* fergusonite yttrium tantalate (C2/c): DD-RSH-CAM computed widest gap near the Fermi level 7.104 eV, computed gap between filled and empty levels 7.104 eV; vs observed: band gap 5.0 eV (transmittance)